r2SCAN+U gives Fe2O2(TeO3) in P-1, no. 2 a volume of 13.3 Å³/atom.

DFT-HSE06 gives SrTh3CN3 in Pm-3m, no. 221 a volume of 17.9 Å³/atom.

DFT-PBEsol gives CaVO3 in R-3c, no. 167 a volume of 10.5 Å³/atom.

r2SCANh gives Cu14MgHg6In13BS35 in P1, no. 1 a volume of 21.7 Å³/atom.

DFT-r2SCAN predicts that Sr3CaTa2O9 in P21/c has a volume of 13.7 Å³/atom.

DFT-r2SCAN predicts that KLi2Pt6Al12 in R-3m has a volume of 17.8 Å³/atom.

DFT-r2SCAN gives Fe9Sn5 in P-6m2, no. 187 a volume of 15.8 Å³/atom.

r2SCAN+U predicts that K2FeAlO4 in C222_1, no. 20 has a volume of 15.5 Å³/atom.

As measured, Si3N4 (P63/m) has a volume of 10.42 Å³/atom (diffraction). DFT-r2SCAN gives Si3N4 in R3, no. 146 a volume of 11.0 Å³/atom.

r2SCAN+rVV10 gives GaV4Te4Se4 in F-43m a volume of 23.4 Å³/atom.

DFT-r2SCAN predicts that Sc2TiWN4 in Pmmn, no. 59 has a volume of 10.3 Å³/atom.

DFT-r2SCAN predicts that Li47TcO23N in Pm, no. 6 has a volume of 7.8 Å³/atom.

DFT-r2SCAN predicts that BaLa2Sc2Si2S in P4/mmm, no. 123 has a volume of 27.8 Å³/atom.

DFT-r2SCAN gives Nb3Sn2B4 in Immm, no. 71 a volume of 13.8 Å³/atom.

DFT-r2SCAN predicts that Ca4Ni3O10 in P2_1/c, no. 14 has a volume of 11.1 Å³/atom.

r2SCAN+rVV10 gives LiBaGaN2 in P2_1/c, no. 14 a volume of 14.5 Å³/atom.

DFT-PBEsol gives Sc6Ta5Re3N16 in Amm2 a volume of 10.7 Å³/atom.

DFT-HSE06 gives NaLa5Si12O2N20 in P4, no. 75 a volume of 12.4 Å³/atom.

r2SCAN+rVV10 predicts that KPtCu in P4/nmm has a volume of 23.2 Å³/atom.

DFT-r2SCAN predicts that Li2HgSiO4 in Pc has a volume of 11.4 Å³/atom.

DFT-r2SCAN gives HfNb2C3 in Immm, no. 71 a volume of 11.6 Å³/atom.

DFT-r2SCAN gives TmLu3Al8 in P3m1, no. 156 a volume of 19.1 Å³/atom.

r2SCAN+rVV10 predicts that CsK3AcBi3S8 in R-3m, no. 166 has a volume of 29.1 Å³/atom.

B3LYP predicts that LaCu16Zn8Ge7S31Br in Cm, no. 8 has a volume of 20.4 Å³/atom.